Calculated properties

Crystal & Space group & System & measured & Method & Remark & Result \\
\hline
hexagonal ordered Ta₀.₅Nb₀.₅C & P6̄, #174 & biaxially strained by -1.6% in the (0001) plane & - & DFT-PBEsol & - & atomic volume 11.7 Å^3/atom \\
cubic Co₇Ge₆Hf₄ & Im3̄m, #229 & biaxially strained by -0.75% in the (110) plane & - & DFT-PBE & doubtful & out-of-plane strain normal to (110) 0.433 % \\
TiWO5 & Pmn21 & -0.5% biaxial strain in the (010) plane & - & PET-OMat-S (machine-learned potential) & - & atomic volume 13.5 Å^3/atom \\
tetragonal Cu₂NiZn & P4/mmm, #123 & - & volume 12.01 Å³/atom (diffraction) & DFT-PBEsol & - & atomic volume 11.4 Å^3/atom \\
Zr3PtSi4 & Pm & - & - & DFT (LDA) & - & average DOS within approximately ±0.2 eV of the Fermi level 0.503 states/eV per atom \\
orthorhombic Fe₂Ni₂Pd₃Pt & Pmm2, #25 & biaxially strained by -0.8% in the (001) plane & - & DFT-PBEsol & - & theoretical electronic band gap 0.00 eV \\
monoclinic In₃SSeTe & Cm, #8 & - & - & PBE+D3(BJ) & - & electron band mass 0.10 mₑ \\
rhombohedral AlCTaTi & R3m, #160 & - & - & PET-MAD-S 1.6 (machine-learned potential) & - & atomic volume 14.0 Å^3/atom \\
AuTlAsCl & P3m1 & at 2 GPa & - & optB88-vdW & - & average DOS within approximately ±0.2 eV of the Fermi level 0.622 states/eV per atom \\
R8 Ge & R-3 & - & - & DFT-PBE & - & average DOS within approximately ±0.2 eV of the Fermi level 0.126 states/eV per atom \\
Mg2AsCl & R3m & on the lattice of Mg2PCl & - & PBE+D3(BJ) & - & lowest zone-center optical phonon frequency (negative if imaginary) 48.34 1/cm \\
monoclinic O₈Si₂SnTi & C2, #5 & - & - & DFT-r2SCAN & doubtful: the cells may differ in a second way, such as a distortion that only some of them made, so their differences needn't come from the stated change & orientationally averaged effective hole mass (harmonic average) 3.921 mₑ \\
SnSSe & C2/m & -1% uniaxial strain along [010] & - & PBE+D3(BJ) & - & cell parameter a 13.49 Å; lattice constant b 3.714 Å; cell length c 6.494 Å; density 5.301 g/cm3; nearest-neighbor distance averaged over all atoms 2.630 Å; minimum first-shell coordination distance d_min of Se 2.694 Å \\
orthorhombic AgBa₂Ni₃O₆ & Fmmm, #69 & - & - & PBE+U & - & ΔHf -1.52 eV atom⁻¹ \\
tetragonal O₈Si₂TaY & I4̄m2, #119 & - & - & DFT-PBE & - & orientationally averaged effective hole mass (harmonic average) 2.529 mₑ; G_Hill 94.59 GPa; modulus of elasticity (Hill average) 245.1 GPa; stiffness matrix element C11 372.9 GPa; stiffness matrix element C12 53.06 GPa \\
calcite-type ScBO3 & R-3c & - & - & revPBE & - & electron band mass 1.64 mₑ \\
Zr3CN & R3c & +3% biaxial strain in the (0001) plane & - & DFT-PBE & - & average DOS within approximately ±0.2 eV of the Fermi level 0.774 states/eV per atom \\
monoclinic Al₆CoCu₄Ru & P2/m, #10 & - & - & SevenNet-l3i5 (machine-learned potential) & - & ΔHf -0.28 eV atom⁻¹ \\
SnSiGe2 & R3m & +1.6% uniaxial strain along [0001] & - & DFT-PBE & - & average DOS within approximately ±0.2 eV of the Fermi level 0.069 states/eV per atom \\
monoclinic SeTeTi & Pm, #6 & lattice fixed to that of MoSeTe & - & PBE+D3(BJ) & - & nearest-neighbor distance averaged over all atoms 2.581 Å; average distance from the Ti site to its 8 nearest neighbors 2.814 Å \\
monoclinic ordered Hf₀.₇₅Ti₀.₂₅O₂ & P2/m, #10 & at 1.5 GPa & - & DFT-r2SCAN & - & atomic volume 11.8 Å^3/atom \\
cubic Ag₂AuCd & Fm3̄m, #225 & - & - & DFT-r2SCAN & without LO-TO splitting & maximum zone-center phonon frequency (no LO-TO splitting) 139 1/cm \\
AlB4As5 & R3m & - & - & PET-MAD-S 1.6 (machine-learned potential) & - & atomic volume 15.3 Å^3/atom \\
hcp Cd & - & - & bulk modulus 47.7 GPa & revPBE+D3(BJ) & - & bulk modulus B0 56 GPa \\
orthorhombic GaLiS₄V & Imma, #74 & biaxially strained by +3% in the (100) plane & - & DFT-PBEsol & - & distance from sulfur to the furthest atom in its first coordination sphere 2.562 Å; out-of-plane strain normal to (100) -3.405 % \\
Br₃ClFeMg & - & ultrathin sheet, uniaxially strained in-plane by +4%, normal to a shortest lattice vector & - & HSEsol & - & total magnetic moment per atom 0.67 μ_B/atom \\
orthorhombic AgW₃ & Cmmm, #65 & - & - & MACE-MPA-0 (machine-learned potential) & - & ΔHf 0.33 eV atom⁻¹ \\
DyNi9Ge4 & I4/mcm & - & - & DFT-PBE & - & ΔHf -0.39 eV atom⁻¹ \\
monoclinic PtSi₄Ti₂Zr & Pm, #6 & uniaxial strain ε = +1.5% along [010] & - & DFT-PBE & - & distance from zirconium to the furthest atom in its first coordination sphere 2.717 Å; average transverse strain -0.630 % \\
Ge2STe & P4/mmm & - & - & optB88-vdW & - & atomic volume 24.9 Å^3/atom \\
A15 Nb₃Pt & - & +2% equibiaxial strain in (001), other strain components zero & - & DFT-PBEsol & - & average DOS within approximately ±0.2 eV of the Fermi level 1.262 states/eV per atom; energy relative to the unstrained structure 21.08 meV per atom; mean in-plane normal stress in the tension-positive convention 9.689 GPa \\
cubic CaO₃Zr & - & - & - & DFT-r2SCAN & without LO-TO splitting & maximum zone-center phonon frequency (no LO-TO splitting) 611 1/cm \\